First-principles data

crystal; symmetry; case; functional; remark; result; expt.
MoSe3TeTi; P2_1/m; -0.5% strain applied along the [100] axis; rev-vdW-DF2; doubtful; unit-cell parameter c 12.52 Å; -
Ba3Ti2SnO9; P4/mmm; +1.6% biaxial strain in the (100) plane; DFT (PBE); -; "unit-cell parameter c 12.39 Å; calculated density 6.168 g/cm³; average nearest-neighbour interatomic distance 2.191 Å; distance from barium to the closest atom in its first coordination shell 2.849 Å; longest center-to-vertex distance in the Ba coordination polyhedron 2.996 Å; strain along the (100) plane normal -1.051 %"; -
Mg6Zn2CN; P4/mmm; -0.8% biaxial strain in the (100) plane; DFT (PBE); -; "unit-cell parameter c 8.641 Å; calculated density 3.080 g/cm³; average nearest-neighbour interatomic distance 2.327 Å; distance from nitrogen to the closest atom in its first coordination shell 2.131 Å; longest center-to-vertex distance in the N coordination polyhedron 2.188 Å; strain along the (100) plane normal 0.587 %"; -
CN4Ti3V2; R-3m; -1.2% strain applied along the [11-20] axis; DFT-LDA; -; "unit-cell parameter c 35.90 Å; calculated density 5.927 g/cm³; average nearest-neighbour interatomic distance 2.054 Å; distance from carbon to the closest atom in its first coordination shell 2.023 Å; longest center-to-vertex distance in the C coordination polyhedron 2.030 Å; ⟨ε⊥⟩ 0.294 %"; -
HfN2Ti; P4/mmm; +0.5% (100) biaxial strain; DFT (PBEsol); -; "unit-cell parameter c 4.389 Å; calculated density 10.03 g/cm³; average nearest-neighbour interatomic distance 2.191 Å; distance from titanium to the closest atom in its first coordination shell 2.191 Å; longest center-to-vertex distance in the Ti coordination polyhedron 2.195 Å; strain along the (100) plane normal -0.302 %"; -
2H-molybdenum ditelluride; -; +1.5% strain applied along the [11-20] axis; r²SCAN+rVV10; -; "unit-cell parameter c 14.16 Å; calculated density 7.478 g/cm³; average nearest-neighbour interatomic distance 2.720 Å; distance from tellurium to the closest atom in its first coordination shell 2.720 Å; longest center-to-vertex distance in the Te coordination polyhedron 2.732 Å; ⟨ε⊥⟩ -0.341 %"; "unstrained MoTe2 (P63/mmc): density 7.7 g/cm³; unstrained MoTe2 (P63/mmc): a = 3.52, c = 13.91 Å (single crystal, 100 K, single-crystal X-ray diffraction)"
GeO4Si; I-4; -1% strain applied along the [100] axis; DFT (PBE); -; "unit-cell parameter c 7.540 Å; calculated density 2.887 g/cm³; average nearest-neighbour interatomic distance 1.656 Å; distance from germanium to the closest atom in its first coordination shell 1.755 Å; longest center-to-vertex distance in the Ge coordination polyhedron 1.756 Å; ⟨ε⊥⟩ 0.052 %"; -
alpha-vanadium pentoxide; -; -; DFT (PBEsol); doubtful; unit-cell parameter c 4.265 Å; a = 3.571, b = 11.544, c = 4.383 Å (diffraction, on the paper's own axes)
CaCN2 (calcium cyanamide); R-3m; -1.2% strain applied along the [11-20] axis; DFT (PBE); -; "unit-cell parameter c 14.90 Å; calculated density 2.252 g/cm³; average nearest-neighbour interatomic distance 1.546 Å; distance from carbon to the closest atom in its first coordination shell 1.237 Å; longest center-to-vertex distance in the C coordination polyhedron 1.237 Å; ⟨ε⊥⟩ 0.277 %"; "unstrained CaCN2 (R-3m): a = 3.701, c = 14.714 Å (diffraction); unstrained CaCN2 (hexagonal, R-3m): density 2.29 g/cm³ (298 K)"
O6Pb2SnTi; P4mm; -; DFT (PBE); doubtful; unit-cell parameter c 4.316 Å; -
MgO4Zn3; I-42m; +1.5% (100) biaxial strain; DFT (PBE); -; "unit-cell parameter c 9.364 Å; calculated density 4.776 g/cm³; average nearest-neighbour interatomic distance 1.997 Å; distance from oxygen to the closest atom in its first coordination shell 1.991 Å; longest center-to-vertex distance in the O coordination polyhedron 2.009 Å; strain along the (100) plane normal -2.247 %"; -
GeO8SiZr2; I-4; -0.8% strain applied along the [100] axis; DFT (PBE); -; "unit-cell parameter c 10.69 Å; calculated density 5.473 g/cm³; average nearest-neighbour interatomic distance 1.798 Å; distance from silicon to the closest atom in its first coordination shell 1.672 Å; longest center-to-vertex distance in the Si coordination polyhedron 1.674 Å; ⟨ε⊥⟩ 0.270 %"; -
Co3S2Sn2; R-3m; +4.5% (10-10) biaxial strain; DFT (PBE); -; "unit-cell parameter c 13.76 Å; calculated density 6.812 g/cm³; average nearest-neighbour interatomic distance 2.325 Å; distance from tin to the closest atom in its first coordination shell 2.661 Å; longest center-to-vertex distance in the Sn coordination polyhedron 3.068 Å; strain along the (10-10) plane normal -3.225 %"; "unstrained Co3S2Sn2 (rhombohedral, R-3m): density 7.25 g/cm³ (298 K, calculated from X-ray cell); unstrained Co3S2Sn2 (shandite, R-3m): a = 5.368, c = 13.183 Å (single crystal, hexagonal setting, diffraction)"
AlC4SiTi6; P-6m2; -1% strain applied along the [11-20] axis; DFT (PBE); -; "unit-cell parameter c 18.21 Å; calculated density 4.375 g/cm³; average nearest-neighbour interatomic distance 2.215 Å; distance from carbon to the closest atom in its first coordination shell 2.071 Å; longest center-to-vertex distance in the C coordination polyhedron 2.206 Å; ⟨ε⊥⟩ 0.199 %"; unstrained Ti3Si0.5Al0.5C2 (alloy, P63/mmc): density 4.35 g/cm³ (polycrystal, 298 K)
Li4NH (lithium nitride hydride); I4_1/a; +2% (100) biaxial strain; DFT (PBEsol); -; "unit-cell parameter c 10.01 Å; calculated density 1.227 g/cm³; average nearest-neighbour interatomic distance 1.943 Å; distance from lithium to the closest atom in its first coordination shell 1.922 Å; longest center-to-vertex distance in the Li coordination polyhedron 2.191 Å; strain along the (100) plane normal -1.896 %"; unstrained Li4NH (tetragonal low-temperature phase, I41/a): a = 4.886, c = 9.918 Å (298 K, powder XRD)
Bi2HfNiO6; R3; -; DFT (PBEsol); doubtful; "unit-cell parameter c 14.06 Å; mean distance d_avg of the 6 nearest atoms from the Hf site 2.089 Å"; -
S (sulfur); P3_221; +1.5% strain applied along the [1-100] axis; PBE+D3(BJ); -; "unit-cell parameter c 4.423 Å; calculated density 2.260 g/cm³; average nearest-neighbour interatomic distance 2.084 Å; distance from sulfur to the closest atom in its first coordination shell 2.084 Å; longest center-to-vertex distance in the S coordination polyhedron 2.085 Å; ⟨ε⊥⟩ -0.400 %"; unstrained S (S8 molecular solid, Fddd): density 2.07 g/cm³ (298 K)
AuGaIN; R3m; -; r2SCAN meta-GGA; doubtful: two programs disagree under PBEsol; unit-cell parameter c 30.55 Å; -
LiAsO3; R3m; -; PBE+D3(BJ); doubtful; unit-cell parameter c 8.038 Å; -
GeO8Si3; P3; -1.5% strain applied along the [1-100] axis; DFT (PBEsol); -; "unit-cell parameter c 8.770 Å; calculated density 2.454 g/cm³; average nearest-neighbour interatomic distance 1.626 Å; distance from germanium to the closest atom in its first coordination shell 1.719 Å; longest center-to-vertex distance in the Ge coordination polyhedron 1.738 Å"; -
Ge3Si3N8; P-6; -1.5% uniaxial strain along [1-100]; DFT (PBEsol); -; "unit-cell parameter c 3.012 Å; calculated density 4.299 g/cm³; average nearest-neighbour interatomic distance 1.768 Å; distance from germanium to the closest atom in its first coordination shell 1.827 Å; longest center-to-vertex distance in the Ge coordination polyhedron 1.865 Å; ⟨ε⊥⟩ 0.441 %"; -
Mg2S3SeZn2; P3m1; +0.8% (10-10) biaxial strain; DFT (PBEsol); -; "unit-cell parameter c 13.06 Å; calculated density 3.384 g/cm³; average nearest-neighbour interatomic distance 2.383 Å; distance from zinc to the closest atom in its first coordination shell 2.328 Å; longest center-to-vertex distance in the Zn coordination polyhedron 2.381 Å; strain along the (10-10) plane normal -0.778 %"; -
2H-CuInO2; P6_3/mmc; pressurized to 3 GPa; DFT (PBE); doubtful; unit-cell parameter c 11.65 Å; -
AlMn3; I4/mmm; +2% (001) biaxial strain; DFT (PBEsol); doubtful; unit-cell parameter c 6.567 Å; -
Co2NbNi; P4/mmm; -; DFT (PBE); doubtful; unit-cell parameter c 7.085 Å; -
CFK3O3; R-3c; -2% (10-10) biaxial strain; DFT (PBE); -; "unit-cell parameter c 16.10 Å; calculated density 2.452 g/cm³; average nearest-neighbour interatomic distance 1.958 Å; distance from carbon to the closest atom in its first coordination shell 1.303 Å; longest center-to-vertex distance in the C coordination polyhedron 1.303 Å; strain along the (10-10) plane normal 1.867 %"; unstrained CFK3O3 (R-3c): a = 7.418, c = 16.392 Å (diffraction)
B2NSb; P-6m2; -; r²SCAN+rVV10; doubtful: two programs disagree under rev-vdW-DF2; unit-cell parameter c 7.427 Å; -
CdHgS2; R3m; +1% strain applied along the [11-20] axis; DFT (PBE); -; "unit-cell parameter c 20.56 Å; calculated density 5.903 g/cm³; average nearest-neighbour interatomic distance 2.577 Å; distance from cadmium to the closest atom in its first coordination shell 2.571 Å; longest center-to-vertex distance in the Cd coordination polyhedron 2.575 Å; ⟨ε⊥⟩ -0.353 %"; -
CaZn3O4; R3m; -2.4% uniaxial strain along [11-20]; DFT (PBEsol); -; "unit-cell parameter c 32.95 Å; calculated density 4.878 g/cm³; average nearest-neighbour interatomic distance 1.975 Å; distance from calcium to the closest atom in its first coordination shell 2.119 Å; longest center-to-vertex distance in the Ca coordination polyhedron 2.289 Å; ⟨ε⊥⟩ 0.523 %"; -
HfN2V; P4/mmm; -3.6% strain applied along the [100] axis; DFT (PBE); not the ground state; "unit-cell parameter c 4.397 Å; calculated density 10.30 g/cm³; average nearest-neighbour interatomic distance 2.174 Å; distance from vanadium to the closest atom in its first coordination shell 2.174 Å; longest center-to-vertex distance in the V coordination polyhedron 2.199 Å; ⟨ε⊥⟩ 0.961 %"; -
tetragonal tungsten disilicide; -; -1.5% (100) biaxial strain; DFT (PBE); -; "unit-cell parameter c 7.759 Å; calculated density 9.909 g/cm³; average nearest-neighbour interatomic distance 2.580 Å; distance from tungsten to the closest atom in its first coordination shell 2.593 Å; longest center-to-vertex distance in the W coordination polyhedron 2.616 Å; strain along the (100) plane normal 0.802 %"; "unstrained WSi2 (I4/mmm): density 9.86 g/cm³; unstrained WSi2 (tetragonal, I4/mmm): c = 7.868 Å"
Li8SnO6 (octalithium stannate); R-3; -1% (10-10) biaxial strain; DFT (PBEsol); -; "unit-cell parameter c 15.12 Å; calculated density 3.464 g/cm³; average nearest-neighbour interatomic distance 1.913 Å; distance from oxygen to the closest atom in its first coordination shell 1.857 Å; longest center-to-vertex distance in the O coordination polyhedron 2.120 Å; strain along the (10-10) plane normal 0.668 %"; unstrained Li8SnO6 (R-3): a = 5.464, c = 15.267 Å (diffraction)